First-principles data

Crystal	Space group	System	expt.	Method	Atomic volume [Å³ per atom]
HfNbN2	P-6m2	-	-	PBE	11.2
InSc3O6	R3	biaxial ε∥ = +2%, (0001) plane	-	PET-OMAD-S+D3(BJ) (machine-learned potential)	11.9
anatase-type ZrO2	-	ε_[001] = +1.5%, uniaxial	unstrained ZrO2 (P21/c): volume = 11.74 Å³/atom (diffraction)	rigid-ion Morse (force field)	14.4
Zr2CN	R-3m	-0.5% biaxial strain in the (0001) plane	-	RPBE	12.7